Computed values

MACE-MPA-0 (machine-learned potential) predicts that Hf5Au (space group P4/mmm) has a compression modulus of 121 GPa.
hybrid DFT (HSE06) predicts that Cd4SSe4Zn (space group Imm2) has a mean atomic volume of 27.0 Å³/atom.
MACE-MPA-0 (machine-learned potential) gives intermetallic Sc2ZnGa (space group Fm-3m) a mean atomic volume of 18.9 Å³/atom.
HISS predicts that CdPb3Se3Te (space group R3m) has a compression modulus of 26 GPa.
PET-OMAD-S (machine-learned potential) gives 2H-SeZn (under 3 GPa pressure) (remark: without LO-TO splitting) a highest Γ-point phonon frequency of 230 cm^-1. In experiments on SeZn (zincblende, F-43m) at ambient pressure, the highest zone-centre phonon is 207 cm⁻¹ (Raman scattering).
HSE06+D3(BJ) gives 1T-PtS2 (space group P-3m1) (under 6 GPa pressure) a calculated E_gap of 0.00 eV. Experimentally, PtS2 (P-3m1) at ambient pressure has a band gap of 0.95 eV.
DFT (r2SCAN) gives HISTi (space group R3m) a calculated minimum vertical band gap of 1.542 eV.
DFT (LDA) gives K2LiAlH6 (potassium lithium aluminum hydride) (space group Fm-3m) a mean atomic volume of 10.9 Å³/atom.
hybrid DFT (HSE06) gives Ag2Br4I2Te (space group I4/m) (in the K2TeBr4I2 lattice) a calculated E_gap of 2.10 eV.
hybrid DFT (HSE06) predicts that Ti2CrN (titanium chromium nitride) (space group P-3m1) has a net magnetic moment μ of 0.00 μ_B/atom.
DFT (PBEsol) predicts that intermetallic TiFe2Co2Au (space group Imm2) ((001)-plane biaxial strain: +2%, cell clamped out of plane) (remark: doubtful) has a mean density of states in a window of roughly ±0.2 eV centred on EF of 0.779 states/eV per atom, a spin polarisation of the electronic states near the Fermi level of -37.89 %, a largest on-site spin moment of 2.261 μB, a strain energy of 12.62 meV/atom and a ⟨σ∥⟩ (tension positive) of 7.758 GPa.
r2SCAN+SOC predicts that NaCaLuH6 (sodium calcium lutetium hydride) (space group P-6) ((0001) biaxial strain, ε = -0.5%) has a mean atomic volume of 10.6 Å³/atom.